DFT-PBEsol run on orthorhombic Pb2Cd3S4Se [Imm2, No. 44] finished: conduction-band effective mass = 1.18 m0
DFT-PBE run on PbSrSn2O6 [P4/mmm] finished: conduction-band effective mass = 0.22 m0
PW91 run on rock-salt SrSe [Fm-3m, No. 225] finished: conduction-band effective mass = 0.40 m0
WC run on monoclinic NaSc2LiO4 [C2/m, No. 12] (remark: doubtful) finished: conduction-band effective mass = 1.10 m0
rev-vdW-DF2 run on orthorhombic SnZnO2 [Cmc21, No. 36], at 1 GPa finished: conduction-band effective mass = 0.23 m0
GFN1-xTB (tight binding) run on monoclinic WSSe [Cm, No. 8], +0.8% biaxial strain in the (100) plane finished: conduction-band effective mass = 0.62 m0
DFT-PBE run on Li3AsO4 [Pmn21] finished: conduction-band effective mass = 0.61 m0
optB88-vdW run on monoclinic Si [C2/m, No. 12], +1.2% uniaxial strain along [100] (remark: doubtful) finished: conduction-band effective mass = 0.31 m0; vs measured: unstrained Si (Fd-3m): electron mass 0.26 mₑ (a conductivity mass)
AM05 run on rhombohedral LiYPCl [R3m, No. 160] finished: conduction-band effective mass = 0.77 m0
PBE+D3 run on Li2BaSrCl6 [P4/mmm] finished: conduction-band effective mass = 0.54 m0
LAK run on rhombohedral Ge5Si3 [R3m, No. 160], +2.25% uniaxial strain along [0001], other dimensions held finished: conduction-band effective mass = 0.17 m0
DFT-r2SCAN run on orthorhombic Pb2HfTiO6 [Pmm2, No. 25] (remark: doubtful) finished: conduction-band effective mass = 1.23 m0